First-principles data

TiMo2C3 (space group P-6m2) by DFT-r2SCAN -> cell volume per atom 10.2 Å3/atom
AlSi3C3N (space group P3m1) by DFT-r2SCAN -> cell volume per atom 10.4 Å3/atom
BaLaFeO4 (space group I4mm) by r²SCAN+U -> cell volume per atom 14.5 Å3/atom
smithite AgAsS2 by r²SCAN+rVV10 -> cell volume per atom 20.8 Å3/atom [experiment: volume 20.81 Å³/atom (diffraction)]
Sc7Ti4N12 (space group P-1) by DFT-PBEsol -> cell volume per atom 10.8 Å3/atom
W2CuAl4Si (space group Pmm2) by DFT-r2SCAN -> cell volume per atom 14.2 Å3/atom
La4B6O15 (space group C2/c) by DFT-r2SCAN -> cell volume per atom 10.7 Å3/atom
Ca3Si2C2 (space group Cmcm) by DFT-HSE06 -> cell volume per atom 20.5 Å3/atom